Simulation summary

hexagonal La2O2S (10-11) surface, 12.4 Å film by PBEsol+D3(BJ) (remark: doubtful: it includes the strain energy of another functional's geometry) -> surface energy γ 1.0 J/m^2
A15 Zr3Sn, Zr_Sn^0, 32-atom cell, Zr-rich by r2SCAN+rVV10 (remark: doubtful: it includes the strain energy of another functional's geometry) -> ΔE_f -0.2 eV
SiO2 (Pna21), Vac_O^0 (site 2 of 2), 24-atom cell, Si-rich by GGA-PBEsol (remark: doubtful: it includes the strain energy of another functional's geometry) -> ΔE_f 1.0 eV
TiCrN2 (110) surface (P4/mmm), 6.2 Å film by MACE-MPA-0 (machine-learned potential) -> surface energy γ 1.1 J/m^2
W5Mo (010) surface (Cmmm), 4.5 Å film by GGA-PBE -> electron work function 4.6 eV
ordered Zr0.5Ti0.5Si2 (110) surface (F222), 6.4 Å film by GGA-PBEsol -> electron work function 4.0 eV
ZnTe (F-43m) by GGA-PBE -> theoretical direct gap E_g,dir 1.075 eV; vs expt.: band gap 2.26 eV (cubic, 300 K)
KAlF4 (100) surface (I-4m2), 11.0 Å film by PW91 -> EA 2.7 eV
HfTa2Ge2Si4 (C222) by PET-OMat-S (machine-learned potential) -> bulk modulus B 160 GPa
Hg2PBr (11-20) surface (R3m), 8.7 Å film by PBE+D3 -> EA 4.1 eV
rock salt ScN (Fm-3m) by GGA-PBEsol -> volume 11 Å³ per atom; vs expt.: volume 11.39 Å³/atom (diffraction)
Ta2PdSe6 (C2/m), sheet, 2 layers by GGA-PBE -> electron work function 5.1 eV